Calculated properties

With HSE06@PBE, we obtain for Al2InSb3 (space group P3m1) a theoretical band gap of 1.27 eV.
Experiment gives bulk NiO4W (monoclinic wolframite, P2/c) a band gap of 3.0 eV (powder, 300 K, optical absorption). With LAK, we obtain for the (001) face of NiO4W (space group P2/c) (9.9 Å thick film) a theoretical band gap of 1.98 eV.
Calculations on Fe2Ni3 (space group C2/m) with r2SCAN yield a theoretical band gap of 0.00 eV.
Calculations on ZnPb (space group P4/mmm) with RPBE yield a theoretical band gap of 0.00 eV.
Calculations on Zn3SSe2 (space group P3m1) with PBE+D4 yield a theoretical band gap of 1.27 eV.
As measured, bulk In2O3 (corundum type, R-3c) has a band gap of 3.0 eV (approximate). Calculations on the (10-11) face of corundum-type In2O3 (space group R-3c) (9.2 Å thick film) with LDA yield a theoretical band gap of 0.84 eV.
With optB88-vdW, we obtain for a sheet of WMoO6 (space group Amm2) (2 layers) a theoretical band gap of 0.00 eV.
As measured, bulk NbSe2 (P-6m2) has a band gap of 0 eV (a metal, no gap). With optB88-vdW, we obtain for a freestanding sheet of 4H-NbSe2 (3 monolayers) a theoretical band gap of 0.00 eV.
When bulk GaLiS2 (Pna21) is measured, the band gap is 4.15 eV. With PBE0@PBE, we obtain for the (010) face of orthorhombic GaLiS2 (3.9 Å thick film) a theoretical band gap of 5.00 eV.
Calculations on BiLi2O6V (space group R3) with GW (G0W0 from PBE) yield a theoretical band gap of 2.24 eV.
When GaP0.8As0.2 (alloy, F-43m) is measured, the band gap is 2.06 eV (polycrystal, indirect, photovoltaic and luminescence). With HSE06@PBE, we obtain for ordered GaP0.8As0.2 (space group Cm) a theoretical band gap of 1.90 eV.
When bulk PdSe2 (layered pentagonal, Pbca) is measured, the band gap is 0.5 eV (optical transmission and reflection). With r2SCAN, we obtain for the (001) face of pyrite PdSe2 (12.7 Å thick film) a theoretical band gap of 0.00 eV.
With PBE, we obtain for the (010) surface of orthorhombic TiNiSi (space group Pnma) (5.4 Å film) a theoretical band gap of 0.00 eV.
Calculations on the (110) face of CrS2 (space group I-42d) (5.4 Å thick film) with LDA (remark: doubtful: the cells may differ in a second way, such as a distortion that only some of them made, so their differences needn't come from the stated change) yield a theoretical band gap of 0.00 eV.
With PBE, we obtain for Al3GaIn2O12Sc2 (space group R3) a theoretical band gap of 3.32 eV.
Calculations on a sheet of PtZnO2 (space group P4/nmm) (3 layers) with PBE yield a theoretical band gap of 0.67 eV.
With r2SCAN0, we obtain for a freestanding sheet of O4WZn (space group C2/c) (2 monolayers) a theoretical band gap of 5.74 eV.
Calculations on AlAs2GaIn2P2 (space group Fmm2) with GW (G0W0 from PBEsol) yield a theoretical band gap of 1.25 eV.
In the lab, bulk InN (zincblende, F-43m) shows a band gap of 0.61 eV (direct). With HSE06, we obtain for the (110) face of zinc blende InN (8.8 Å thick film) a theoretical band gap of 1.19 eV.
Calculations on WMoN (space group I-4m2) with LDA yield a theoretical band gap of 0.00 eV.
With PBE, we obtain for Au2O3 (space group Fdd2) a theoretical band gap of 0.84 eV.
With r2SCAN, we obtain for the (11-20) face of Hg2Th (space group P63/mmc) (4.8 Å thick film) a theoretical band gap of 0.00 eV.
Calculations on the (101) face of Si2Sn (space group I41/amd) (8.0 Å layer with hydrogen surface passivation) with AM05 yield a theoretical band gap of 0.77 eV.
With HSE06, we obtain for the (010) face of AlCu2InO4 (space group C2/m) (7.7 Å thick film) a theoretical band gap of 1.29 eV.
With HSE06@PBE, we obtain for NaLi2N3C3O3 (space group Cm) a theoretical band gap of 6.04 eV.
Measurements on bulk BiPt (B8_1, P63/mmc) find a band gap of 0 eV (a metal, no gap). With PBEsol, we obtain for the (11-20) face of NiAs-type BiPt (6.5 Å thick film) a theoretical band gap of 0.00 eV.
Experimentally, bulk Ge2Ta (C40, P6222) has a band gap of 0 eV (a metal, no gap). Calculations on the (0001) face of Ge2Ta (space group P6222) (4.5 Å thick film) with PBEsol yield a theoretical band gap of 0.00 eV.
With PBE, we obtain for Co4Fe3In (space group Pmmm) a theoretical band gap of 0.00 eV.
Calculations on the (10-11) face of As2Cd2Sr (space group P-3m1) (6.8 Å thick film) with HSE06@PBE yield a theoretical band gap of 1.38 eV.
With HSE06@PBE, we obtain for a sheet of MoSeTe (space group Cm) (1 layer) a theoretical band gap of 1.75 eV.
Calculations on HfO4Sn (space group Cmmm) with r2SCAN+rVV10 yield a theoretical band gap of 3.07 eV.
Calculations on CsOTl (space group P-1) with r2SCAN yield a theoretical band gap of 1.79 eV.